compound & symmetry & case & lab value & theory & atomic volume [Å^3/atom] \\
\hline
In5Bi3 & I4/mcm & under 2 GPa pressure & - & r2SCAN meta-GGA & 27.8 \\
PdCoOSe & R3m & +1.5% uniaxial strain along [0001] & - & CHGNet 0.3.0 (machine-learned potential) & 14.9 \\
ordered Hf0.5Zr0.5AsP & Pm & +1.2% strain applied along the [100] axis & - & DFT (PBE) & 18.0 \\
NbMo3Te8 & P-6m2 & - & - & rev-vdW-DF2 & 25.6 \\
zinc-blende CdS & - & (001) in-plane biaxial strain of +2% & unstrained CdS (F-43m): volume 24.81 Å³/atom (diffraction) & DFT (PBE) & 26.3 \\
ordered Ge0.25Si0.75 & P3m1 & (0001) in-plane biaxial strain of -2.4% & - & RPBE & 20.8 \\
SrCoTl4 & Cmcm & - & - & DFT (PBE) & 26.5 \\
eta-AuSn4 & Ccce & - & AuSn4 (Aea2): volume 24.84 Å³/atom (diffraction) & DFT (PBE) & 26.8 \\
ordered Ga0.875Al0.125N & P-4m2 & - & - & GFN1-xTB (tight binding) & 12.8 \\
ordered In0.5Ga0.5Sb & P3m1 & - & - & DFT (PBE) & 33.3 \\
ZrCuSi2 & P4/nmm & - & - & PET-MAD-S 1.6 (machine-learned potential) & 15.5 \\
CaAl2Si2-type BaMg2As2 & - & - & - & MACE-MPA-0+D3(BJ) (machine-learned potential) & 26.4 \\
ordered Cd0.25Hg0.25Zn0.5S & P3m1 & (10-10) in-plane biaxial strain of +1% & - & Stillinger-Weber (force field) & 22.5 \\
rutile HfO2 & - & - & HfO2 (P21/c): volume 11.53 Å³/atom (diffraction) & LDA+U & 12.1 \\
V2Ti2O7 & Ima2 & - & - & PBE+U & 12.4 \\
NbW3S7Se & P3m1 & -1% uniaxial strain along [1-100] & - & PBE+D3(BJ) & 17.8 \\